Calculated properties

According to HSE06 hybrid DFT, Au3VS3Se (R3m) has a density of 6.556 g/cm³, a mean distance to the nearest neighbour of 2.332 Å, a lattice constant a of 8.458 Å, a lattice constant c of 10.02 Å and a mean distance from the Au site to its 4 nearest neighbours of 2.484 Å.
According to HISS, Cu2ZnBr4 (#111) has a calculated smallest direct gap of 3.462 eV, a hole mass (harmonic mean over directions) of 0.961 m_e, a shear modulus (Hill average) of 11.14 GPa, a Young's modulus (Hill average) of 28.89 GPa, an elastic constant C11 of 32.21 GPa and an elastic constant C12 of 16.75 GPa.
At the r2SCAN meta-GGA level, Na2Ca2SbBi (#99) shows a volume of 35.7 Å³/atom.
At the evGW0@r2SCAN level, CuNbO3 (#12) (+2% biaxial strain in the (001) plane) shows a calculated smallest direct gap of 2.589 eV. Experimentally, unstrained CuNbO3 (C2/m) has a smallest direct gap of 2.09 eV (powder, diffuse reflectance).
At the GGA-PBEsol level, TiMnGa (I4mm) shows an elastic constant C33 of 242.9 GPa, an elastic constant C44 of 102.8 GPa, a Poisson's ratio (Hill average) of 0.274, a longitudinal speed of sound in a polycrystal of 6.401 km/s, a transverse speed of sound in a polycrystal of 3.572 km/s and an elastic Debye temperature of 500.2 K.
According to HISS, Co3Si (#221) (+1.5% biaxial strain in the (111) plane, other dimensions held) has a density of states within about 0.2 eV of the Fermi level of 0.148 states/eV per atom, a spin polarisation near the Fermi level of 74.84 %, a largest spin moment on one atom of 1.730 μB, an energy relative to the unstrained cell of 6.578 meV/atom and a mean in-plane stress, positive in tension of 5.825 GPa.
At the r2SCAN meta-GGA level, InGaAl2N4 (#111) (+0.8% biaxial strain in the (110) plane) shows a strain normal to the (110) plane of -0.457 %.
According to optB88-vdW, 3R-TaS2 (R3m) (-2% uniaxial strain along [0001]) (remark: without LO-TO splitting) has a top optical phonon of 402 cm-1. Measurements on unstrained TaS2 (2H, P63/mmc) find a highest zone-centre phonon of 400 cm⁻¹ (Raman spectroscopy).
At the r2SCAN meta-GGA level, MgHgO2 (#166) (at 4 GPa) shows a volume of 12.9 Å³/atom.
According to DFT-LDA, NbWB2 (#38) has a calculated band gap of 0.00 eV.
According to HSE06+BSE, MgLu2SiO6 (I4/m) has a refractive index at 589 nm with excitons of 2.084.
According to EV93, SrCa2Sb2 (#164) has a mean electron mass of 0.59 m_e.